DFT results

PbBrI (Pnma), Sb substituting for Pb, 1 in 8 | PBE0-1/3 (remark: doubtful) | calculated widest gap near the Fermi level: 2.795 eV
Ag₂Te₃Mo₃O₁₆ (No. 5) | r2SCANh | calculated widest gap near the Fermi level: 2.979 eV | calculated gap between filled and empty levels: 2.979 eV; vs measured: band gap = 2.85 eV
ZnO (I4cm), Mg substituting for Zn, 1 in 16 | GW (G₀W₀@r2SCAN) | calculated widest gap near the Fermi level: 2.798 eV | calculated gap between filled and empty levels: 2.798 eV; vs measured: undoped ZnO (P63mc): band gap = 3.37 eV (300 K)
Ba2InSbSe5 (P21) | DFT (PBEsol) | calculated widest gap near the Fermi level: 0.719 eV | calculated gap between filled and empty levels: 0.719 eV; vs measured: Ba2InSbSe5 (Cmc21): band gap = 1.92 eV (powder)
Si15C (Cmm2) | DFT-LDA | calculated widest gap near the Fermi level: 0.283 eV | calculated gap between filled and empty levels: 0.283 eV
KLa2TaO6 (R3), neutral O vacancy (3-fold site), 30-atom cell | TPSSh (remark: doubtful: the cells may differ in a second way, such as a distortion that only some of them made, so their differences needn't come from the stated change) | calculated widest gap near the Fermi level: 3.088 eV | calculated gap between filled and empty levels: 0.897 eV
CaSnS₂ (No. 129) | DFT (PBEsol) (remark: doubtful: the k-points may have missed a band edge, or a crossing of bands) | calculated widest gap near the Fermi level: 0.323 eV | calculated gap between filled and empty levels: 0.323 eV
antifluorite Li₂O | sX-LDA | calculated widest gap near the Fermi level: 6.518 eV | calculated gap between filled and empty levels: 6.518 eV; vs measured: band gap = 8.0 eV